Calculated properties

compound, symmetry, system, functional, remark, calculated smallest direct gap [eV], experimental value
cristobalite-type boron arsenate(100) surface, -, 4.5 Å film, HSE06@PBE, -, 4.735, -
ordered K0.5Li0.5AuS(010) surface, Amm2, 5.9 Å film, HSE06@PBE, "doubtful: the cells may differ in a second way, such as a distortion that only some of them made, so their differences needn't come from the stated change", 2.922, -
MgAu2SiS4, Pmn21, "2D form, 2 layers", optB86b-vdW, -, 1.826, -
In2AlN3(100) surface, Cmc21, 15.3 Å film, DFT-PBEsol, -, 0.862, -
La2CdSnO6(001) surface, P21/c, 9.0 Å film, PBE0@PBE, -, 4.011, -
GaAl2Sb3(010) surface, Imm2, 19.6 Å film, DFT (LDA), -, 0.979, -
In2Si2O7, C2/m, "(110) surface, 5.2 Å film", DFT-PBE, -, 2.267, -
BaZnPF(100) surface, P4/nmm, 4.2 Å film, HSE06@PBE, -, 1.943, -
ordered Hf0.5Zr0.5O2(010) surface, P21/m, 7.1 Å film, HSE06@PBE, -, 5.450, -
In3Ga3S2Se4, Cm, -, PBE+D3, -, 0.651, -
β-gallium oxide(100) surface, C2/m, 18.2 Å film, PBE0@PBE, -, 4.436, "bulk Ga2O3 (β, C2/m): smallest direct gap = 4.9 eV (ARPES)"
cesium hexafluorozirconate (Cs2ZrF6), P-3m1, "(10-10) slab, 5.4 Å film", HSE06@PBE, -, 8.373, -
HfPtS4, P2/m, -, DFT-PBEsol, -, 0.830, -
Sb2SeTe2, Pm, -, HSE06@PBE, doubtful: the gap is so narrow that the bands may be crossed or inverted, 0.094, "Sb2SeTe2 (alloy, R-3m): band gap = 0.42 eV (98 K, FTIR)"
Al2CS(11-20) surface, R3m, 8.7 Å film, HSE06@PBE, -, 1.608, -
GeSi3C3Sn, P3m1, "(11-20) surface, 6.7 Å film", DFT-PBE, -, 0.587, -